KLiTe (P4/nmm): theory against experiment

Volume
- calculated, r2SCAN+D3(BJ): 29.14 Å³/atom
- calculated, MACE-MPA-0+D3(BJ) (machine-learned potential): 27.89 Å³/atom
- calculated, HSE06: 29.98 Å³/atom
- calculated, rSCAN: 30.13 Å³/atom
- calculated, rev-vdW-DF2: 29.38 Å³/atom
- calculated, PBEsol: 29.05 Å³/atom
- calculated, vdW-DF-C09: 29.23 Å³/atom
- calculated, MACE-MPA-0 (machine-learned potential): 30.12 Å³/atom
- calculated, PBE: 30.44 Å³/atom
- calculated, SCAN: 29.92 Å³/atom
- calculated, TPSS: 30.71 Å³/atom
- calculated, AFQMC on the volume (with the RPA's size correction and r2SCAN+rVV10's curve): 29.42 Å³/atom
- calculated, r2SCAN: 30.06 Å³/atom
- calculated, LDA: 27.51 Å³/atom
- experiment: 30.12 Å³/atom (diffraction)

Lattice constant a
- calculated, PBE: 4.843 Å
- calculated, PBEsol: 4.775 Å
- calculated, r2SCAN: 4.837 Å
- calculated, HSE06: 4.826 Å
- experiment: 4.839 Å (Guinier X-ray powder diffraction)

Lattice constant c
- calculated, PBE: 7.762 Å
- calculated, r2SCAN: 7.7 Å
- calculated, PBEsol: 7.648 Å
- calculated, HSE06: 7.721 Å
- experiment: 7.717 Å (diffraction)